Simulation summary

Task: estimate the rev-vdW-DF2 result for ordered Si2.5Ge0.5C2 (space group Imm2) (-1% uniaxial strain along [010]).
Answer: calculated band gap 0.00 eV

Q: What does vdW-DF-cx give for WTi3O8 (space group P2/m) (+1.5% shear strain between [010] and [001])?
A: The calculated band gap is 0.00 eV.

Q: What does DFT (PBE) give for TlYCdN2 (space group Pmm2)?
A: The calculated band gap is 0.00 eV.

Task: estimate the GW (G0W0 from PBE) result for SnPtS3Se (space group P3m1) (-0.8% biaxial strain in the (0001) plane) (remark: doubtful: the step to a band edge, which was taken from another method's bands, may not hold here).
Answer: calculated band gap 1.11 eV

Task: estimate the PBE+D3 result for an atomically thin sheet of As2STe2 (on the lattice of Sb2STe2).
Answer: calculated band gap 0.56 eV

Task: estimate the HSE06@PBE result for an atomically thin sheet of ordered W0.5Mo0.5Te2.
Answer: calculated band gap 1.66 eV

Q: What does r2SCAN0 give for In5PAs4 (space group I-4) (-1% biaxial strain in the (001) plane)?
A: The calculated band gap is 1.45 eV.

Q: What does HSE06@PBE give for B1 sodium iodide (+0.8% biaxial strain in the (110) plane)?
A: The calculated band gap is 4.59 eV.
In experiments on unstrained NaI (Fm-3m), the band gap is 5.86 eV.

Task: estimate the DFT (PBE) result for KAs4O6I (space group P6/mmm) (+1.5% biaxial strain in the (0001) plane, other dimensions held).
Answer: calculated band gap 2.04 eV

Q: What does HSE06 hybrid DFT give for ordered Ta0.5Nb0.5S4 (space group P422)?
A: The calculated band gap is 0.00 eV.

Q: What does DFT (PBEsol) give for GaAl3N4 (space group Pm)?
A: The calculated band gap is 3.45 eV.
In experiments on GaAl3N4 (alloy, P63mc), the band gap is 5.2 eV (film, doped, 295 K, photoluminescence).

Task: estimate the r2SCAN meta-GGA result for TiSiC2 (space group Cm) (+2.4% biaxial strain in the (001) plane).
Answer: calculated band gap 1.16 eV

Q: What does r2SCAN meta-GGA give for PbSrSn2O6 (space group Fm-3m)?
A: The calculated band gap is 2.20 eV.

Task: estimate the PW91 result for CdMg3SeTe3 (space group P4/mmm).
Answer: calculated band gap 0.00 eV

Task: estimate the PBE+D3(BJ) result for ZrMoPBr (space group Pmm2) (on the lattice of ZrMoPI).
Answer: calculated band gap 0.00 eV

Task: estimate the DFT-LDA result for Pt7PdGeSi7 (space group Pm) (+1.5% uniaxial strain along [001]).
Answer: calculated band gap 0.00 eV

Task: estimate the HSE06@PBE result for Mg3PAs (space group Cmme) (-2% biaxial strain in the (100) plane).
Answer: calculated band gap 1.36 eV

Q: What does GW (G0W0 from PBE) give for 2H-tungsten(IV) selenide?
A: The calculated band gap is 1.35 eV.
Experimentally, it has a band gap of 1.21 eV (indirect, bulk).

Q: What does DFT (PBE) give for WMoGeSi3 (space group Cm) (+3% biaxial strain in the (001) plane, other dimensions held)?
A: The calculated band gap is 0.00 eV.

Task: estimate the DFT (PBEsol) result for LaFe2Si2 (space group I4/mmm).
Answer: calculated band gap 0.00 eV

Task: estimate the GW (G0W0 from PBE) result for Pb2HfTiO6 (space group R3m).
Answer: calculated band gap 3.84 eV

Task: estimate the PBEsol+D3(BJ) result for Ga4C (space group Pm-3m).
Answer: calculated band gap 0.00 eV

Task: estimate the WC result for ordered Sn0.75Ge0.25Se (space group P4/mmm).
Answer: calculated band gap 0.00 eV

Q: What does optB88-vdW give for calcite calcium carbonate (space group R-3c)?
A: The calculated band gap is 4.96 eV.

Q: What does PBE+D3(BJ) give for PbSn9 (space group C2) (at 1 GPa)?
A: The calculated band gap is 0.00 eV.

Q: What does HSE06@PBE give for zinc monoxide (ZnO) (space group P63mc)?
A: The calculated band gap is 2.36 eV.
In experiments on ZnO (phase not stated), the band gap is 3.37 eV (bulk literature value).

Q: What does r2SCAN meta-GGA give for Fe2PtNi (space group Pmm2) (-1% biaxial strain in the (010) plane)?
A: The calculated band gap is 0.00 eV.

Q: What does r2SCAN+D3(BJ) give for monoclinic tantalum(IV) telluride (space group C2/m) (-1% biaxial strain in the (001) plane)?
A: The calculated band gap is 0.00 eV.
In experiments on unstrained TaTe2 (C2/m), the band gap is 0 eV (metallic, no gap).

Q: What does mBJ give for ordered InP0.5As0.5 (space group P-4m2)?
A: The calculated band gap is 1.10 eV.

Q: What does GFN1-xTB (tight binding) give for Ge3C (space group P3m1) (+0.8% biaxial strain in the (0001) plane)?
A: The calculated band gap is 0.00 eV.

Q: What does r2SCAN+rVV10 give for GeZn2O3 (space group Cm)?
A: The calculated band gap is 1.69 eV.

Q: What does HSE06@PBE give for LaLuAl2O6 (space group I-42m) (at 3 GPa)?
A: The calculated band gap is 5.65 eV.